Computed values

We ran DFT-r2SCAN on SnSi6C7 (space group R3m) (+2% biaxial strain in the (0001) plane, other dimensions held) and found that its hole effective mass (harmonic mean over directions) is 0.614 m_e, its strain energy is 14.63 meV atom⁻¹ and its average of the two in-plane principal stresses (tension taken as positive) is 10.22 GPa.
When Zn2Sc3AlO8 (space group R-3m) is calculated with PBEsol+U, the electron effective mass is 0.39 m_e.
When CSi5 (space group C2/m) is calculated with DFT-PBEsol, the mean C-site bond distance (CN = 4) is 1.980 Å.
When fluorite MgF2 (space group Fm-3m) (-3% uniaxial strain along [110]) is calculated with PET-OMAD-S (machine-learned potential) (remark: without LO-TO splitting), the top zone-centre optical mode is 398 1/cm. Measurements on unstrained MgF2 (P42/mnm) find a highest zone-centre phonon of 515 cm⁻¹ (polarized Raman scattering at room temperature).
When LaCu2Ge2 (space group I4/mmm) is calculated with SCAN, the D(E) averaged from about 0.2 eV below to about 0.2 eV above E_F is 0.263 states/eV per atom.
We ran DFT-r2SCAN on Fe3Co3Pt2 (space group Pmmm) and found that its D(E) averaged from about 0.2 eV below to about 0.2 eV above E_F is 0.690 states/eV per atom, its spin polarisation of the electronic states near the Fermi level is -61.24 % and its largest local magnetic moment (spin contribution) is 3.064 μB.
When AgS4Br (space group I4_1/a) is calculated with DFT-PBEsol, the enthalpy of formation is 0.2 eV per atom.
When PtNiGe2 (space group P21/m) is calculated with SCAN, the D(E) averaged from about 0.2 eV below to about 0.2 eV above E_F is 0.342 states/eV per atom.
We ran DFT (LDA) on B2NP (space group P-6m2) and found that its mean atomic volume is 12 Å3/atom.
When In5P3As2 (space group Cm) (+2.4% uniaxial strain along [010]) is calculated with DFT-PBEsol (remark: doubtful: the gap is so narrow that the bands may be crossed or inverted), the theoretical energy gap is 0.1 eV. When In5P3As2 (alloy, F-43m) is measured, the band gap is 0.93 eV (film, 4 K, photoluminescence).
When Mo4Se5S3 (space group Cm) (+0.5% uniaxial strain along [010]) is calculated with HSE06@PBE, the theoretical lowest direct bandgap is 1.878 eV.
We ran DFT-r2SCAN on BaSrZr2O6 (space group Pmm2) (+0.75% biaxial strain in the (001) plane) and found that its theoretical lowest direct bandgap is 4.030 eV.